Computed values

r2SCAN run on Lu₂Ta₁₅Rh₃ [P4/mmm], (001) facet finished: surface energy = 1.9 J/m2
r2SCAN run on ScTa₃N₆ [C2/m] finished: volume = 12 Å³/atom
r2SCAN+rVV10 run on LaCrSe₃ [Pnma], (001) facet finished: ionization potential = 4.6 eV
r2SCAN run on Rh₄GeSb₂P [Pm] finished: formation energy = -0.6 eV/atom
r2SCAN run on ErZrRu2 [P4/mmm] finished: volume = 18 Å³/atom
PBEsol run on LaB6 [Pm-3m] finished: formation energy = -0.6 eV/atom [expt.: formation enthalpy -400 kJ/mol (cubic hexaboride)]
PBE run on L12 TaIr₃, (111) facet finished: surface energy = 2.7 J/m2
PBEsol run on Al2O3: α-Al2O3 with 1 F and 2 O added, in charge state −1, structure ab111d finished: energy from the start = 0.00 eV
r2SCAN run on Rb₃MgH₅ [I4/mcm] finished: volume = 21 Å³/atom [expt.: Rb3MgH5 (P4/ncc): volume 22.23 Å³/atom (diffraction)]
r2SCAN run on Lu₂Ru₅B₄ [Fmmm] finished: volume = 13 Å³/atom
r2SCAN run on Lu₂ScB₃O₉ [C2/c] finished: volume = 10 Å³/atom
r2SCAN run on SrVO₃(OH) [P1] finished: density = 3.61 g/cm³, energy above competing phases = 12 meV/atom, cohesive energy = 5.48 eV/atom